Computed values

Q: What does vdW-DF-cx give for a neutral Ru-site vacancy in RuCl2Br [Cc] (32-atom cell, from the pure elements) (remark: doubtful: it includes the strain energy of another functional's geometry)?
A: The energy of formation is 1.48 eV.

Task: estimate the HSE06 result for a β-FeBiO3(001) slab (5.4 Å film) (remark: not the ground state).
Answer: magnetization M 1.00 μ_B/atom

Task: estimate the HSE06 result for Na at the Mg position in rocksaline MoMgN2 (1 in 8) (remark: doubtful: it includes the strain energy of another functional's geometry).
Answer: substitution energy 2.40 eV

Task: estimate the LDA result for Pb substituting for Ge in Ni2GeO4 [Fd-3m] (1 in 4).
Answer: total spin magnetic moment of the cell 15.94 μ_B and maximum local spin moment 1.518 μ_B

Q: What does PBEsol give for Zn at the Au position in SnAu2Ba [R-3m] (1 in 16)?
A: The substitution energy is 0.45 eV.

Q: What does HSE06 give for Yb9Si13Ge2 [Cm] (middle pair) (remark: doubtful)?
A: The density of states within about 0.4 eV of the Fermi energy is 0.379 states/eV per atom.

Q: What does r2SCAN give for Mn at the Sn position in Sn3Ti5 [P63/mcm] (1 in 12)?
A: The density of states within about 0.4 eV of the Fermi energy is 0.839 states/eV per atom.

Q: What does HSE06 give for MnPbAg2Cl6 [R-3]?
A: The calculated largest spacing between adjacent energy levels near the Fermi level is 4.109 eV, the calculated electronic gap between occupied and empty levels is 4.109 eV and the maximum local spin moment is 4.620 μ_B.

Q: What does r²SCAN+SOC give for a MoKPO5Cl(100) slab [P4/nmm] (6.4 Å film)?
A: The magnetization M is 0.11 μ_B/atom.

Task: estimate the DD-r²SCANH result for Cd at the Ga position in GaRb3F6 [P-1] (1 in 4).
Answer: calculated largest spacing between adjacent energy levels near the Fermi level 6.619 eV, calculated electronic gap between occupied and empty levels 3.490 eV, total spin magnetic moment of the cell 1 μ_B and maximum local spin moment 0.258 μ_B

Q: What does PBEsol give for the (100) surface of CrCo5 [C2/m] (11.0 Å film) (remark: doubtful)?
A: The surface energy σ is 3.15 J m⁻².

Task: estimate the Stillinger-Weber (force field) result for Zn4Hg4SeSTe6 [P1].
Answer: Hill shear modulus 19.37 GPa, Hill Young's modulus E_H 51.79 GPa, Γ-point frequency of the computational cell's topmost phonon branch 387.2 1/cm, alloy formation enthalpy from the Cm parent compounds Hg2Zn2STe3 and Hg2Zn2SeTe3 -0.025 meV/atom, VRH Poisson's ratio 0.337 and polycrystalline longitudinal elastic wave velocity v_l 3.372 km s⁻¹

Task: estimate the HSE06 result for a MnCs2Cl6(110) slab [Fm-3m] (14.3 Å film).
Answer: magnetization M 0.33 μ_B/atom

Task: estimate the r²SCAN+rVV10 result for CuNiIrBa [R3m].
Answer: density of states within about 0.4 eV of the Fermi energy 0.717 states/eV per atom

Task: estimate the PET-OMAD-S (machine-learned potential) result for BeK2Rb2As2 [R-3m].
Answer: lowest q = 0 optical phonon frequency ν_opt (minus sign if imaginary) 32.44 1/cm

Q: What does PBEsol give for a (010) slab of güggenite (Cu2MgO3) (9.3 Å film)?
A: The average nearest-neighbor distance is 1.966 Å, the z_max − z_min of the slab's atomic positions is 7.463 Å and the shortest interatomic distance d_min is 1.923 Å.

Q: What does TM give for Se at the Mo position in cubic MoBaO3 (1 in 8) (remark: doubtful: it includes the strain energy of another functional's geometry)?
A: The substitution energy is 5.42 eV.

Task: estimate the MS0 result for a neutral Zn-site vacancy (site 7 of 7) in Zn7CdS6Se2 [P1] (32-atom cell, from the pure elements) (remark: doubtful: it includes the strain energy of another functional's geometry).
Answer: energy of formation 4.13 eV

Q: What does r²SCAN+rVV10 give for a Pt8Fe2Mn(001) slab [C2/m] (11.8 Å film) (remark: doubtful: it includes the strain energy of another functional's geometry)?
A: The surface energy σ is 2.31 J m⁻².

Task: estimate the PBEsol result for UAu2 [P6/mmm] (remark: not the ground state).
Answer: unit-cell parameter a 4.791 Å, unit-cell parameter c 2.931 Å, crystal density 18.01 g/cc, average nearest-neighbor distance 2.821 Å and shortest interatomic distance d_min 2.766 Å
As measured, it has a = 4.756, c = 3.11 Å (diffraction).

Task: estimate the PBEsol result for an InCuAuPt(100) slab [I-4m2] (6.0 Å film).
Answer: vacuum work function 4.63 eV

Task: estimate the r2SCAN result for Cd at the Ag position in Fe2CuAgO4 [P-6m2] (1 in 4).
Answer: total spin magnetic moment of the cell 39 μ_B and maximum local spin moment 4.034 μ_B

Q: What does PBEsol give for a neutral Cs-site vacancy (10-fold site) in CdCs3Br5 [I4/mcm] (36-atom cell, from the pure elements)?
A: The energy of formation is 4.74 eV.

Q: What does WC give for AlV5 [Cmmm]?
A: The cell volume per atom is 13.4 A^3/atom.